Simulation summary

CoNiSi4 (space group No. 166), +0.75% uniaxial strain along [11-20] / GGA-PBE / DOS(EF) 0.200 states/eV per atom / E_strain 0.489 meV per atom / axial stress under uniaxial loading (tensile positive) 1.566 GPa
CsF3Mg (space group No. 221) / DFT-LDA / electron effective mass m* 0.43 mₑ
Mo2N3Nb (space group No. 174), -1.5% uniaxial strain along [0001] / r²SCAN / DOS within ~0.2 eV of EF 0.760 states/eV per atom / E_strain 3.538 meV per atom / axial stress under uniaxial loading (tensile positive) -6.879 GPa
S2TaY (space group No. 166) / DFT-LDA / computed band gap 0.00 eV
cubic FeSbV / r²SCAN / volume per atom 15.9 A^3/atom
B6N5As (space group Cm), at 4 GPa / DFT-LDA / computed lowest direct bandgap 1.342 eV
Ba2HfO4 (space group No. 139), at 12 GPa / optB88-vdW / volume per atom 15.5 A^3/atom
S2Ti, sheet / GGA-PBE / lattice parameter along the a axis 3.410 Å / average distance from each atom to its closest neighbor 2.429 Å / z_max − z_min of the atomic positions 2.844 Å
double perovskite Ca2FeO6Os (space group No. 14) / PBE+U / lattice parameter along the a axis 5.415 Å / unit-cell parameter b 5.583 Å / c lattice constant 9.439 Å / β (conventional cell) 125.0 deg; vs observed: a = 5.393, b = 5.508 Å (on the paper's own axes)
Rb2AgVO4 (space group Cmc21) / r²SCAN / magnetization M 0.00 μB/atom
Co5NiPd2 (space group No. 156), -1.5% biaxial strain in the (0001) plane / DFT-LDA / volume per atom 11.0 A^3/atom
willemite-II Si3N4 (space group I-43d), +3% uniaxial strain along [001] / GGA-PBEsol / computed lowest direct bandgap 4.019 eV; vs observed: unstrained Si3N4 (cubic spinel, Fd-3m): band gap = 4.8 eV (powder, soft X-ray absorption and emission spectroscopy)
ordered In0.5Ga0.5P (space group No. 8), at 1.5 GPa / r²SCAN / computed lowest direct bandgap 1.683 eV; vs observed: In0.5Ga0.5P (alloy, F-43m) at ambient pressure: band gap = 1.9 eV (295 K)
Co2Ni2Pd (space group No. 166) / SevenNet-l3i5 (machine-learned potential) / c44 69.54 GPa / νH 0.314 / longitudinal sound speed in the polycrystalline material 5.572 km/s / polycrystalline transverse sound velocity 2.901 km/s / Debye temperature from elastic wave velocities 424.4 K
Co3RuSi4 (space group No. 146) / DFT-LDA / DOS within ~0.2 eV of EF 0.747 states/eV per atom / largest single-site spin moment (m_max) 0.000 Bohr magnetons
NbO4Zr (space group No. 59) / r²SCAN / volume per atom 10.9 A^3/atom
Mg2NbO6Sc (space group No. 123) / r²SCAN / formation energy -2.67 eV/atom
As3Ga3N4Sb2 (space group P3m1), at 3 GPa / rVV10 / volume per atom 17.0 A^3/atom
SnSi4 (space group R-3m), on the lattice of GeSi4 / GGA-PBE / average distance from each atom to its closest neighbor 2.335 Å / average Sn-site bond length (4 nearest neighbors) 2.479 Å
Ag6AuPd (space group No. 123), -2% uniaxial strain along [001] / SevenNet-0 (machine-learned potential) / volume per atom 17.7 A^3/atom
LiN2Ta (space group No. 166) / MACE-MPA-0+D3(BJ) (machine-learned potential) (remark: without LO-TO splitting) / highest phonon wavenumber at q = 0 (without LO–TO splitting) 725 cm-1
BP2Sc (space group No. 164), +1.5% uniaxial strain along [0001], other dimensions held / PBE+D3(BJ) / DOS within ~0.2 eV of EF 0.481 states/eV per atom / E_strain 2.778 meV per atom / axial stress under uniaxial loading (tensile positive) 4.123 GPa
half-Heusler BiPtY, -4.5% biaxial strain in the (111) plane / DFT-LDA (remark: without LO-TO splitting) / highest phonon wavenumber at q = 0 (without LO–TO splitting) 191 cm-1
Pb3S2Se2Sn (space group No. 47) / HSEsol / computed band gap 0.24 eV
AsB3P2 (space group No. 8) / GGA-PBEsol / volume per atom 12.2 A^3/atom
TaCd3 (space group Pm-3m), +1% biaxial strain in the (001) plane / GGA-PBE / volume per atom 20.0 A^3/atom
N7Nb4Ta3 (space group No. 139), I4/mmm order with 57% unlike pairs / GGA-PBE / volume per atom 10.8 A^3/atom
CoNiAl2 (space group Pm) / LAK (remark: doubtful: it includes the strain energy of another functional's geometry) / formation energy -0.21 eV/atom
LaLuTa2O8 (space group C2), -2.4% biaxial strain in the (100) plane / GGA-PBEsol (remark: doubtful) / directional harmonic mean hole mass ⟨1/mh*⟩⁻¹ 2.184 mₑ
SZn (space group No. 160), +4.5% shear strain between [11-20] and [0001] / GGA-PBE / computed lowest direct bandgap 1.962 eV; vs observed: unstrained SZn (zinc blende, F-43m): band gap = 3.68 eV (direct, bulk)
Ge2Sc2SeTe4 (space group Cm) / GGA-PBEsol / volume per atom 26.9 A^3/atom
CdZnSe2 (space group P3m1) / r²SCAN / electron effective mass m* 0.11 mₑ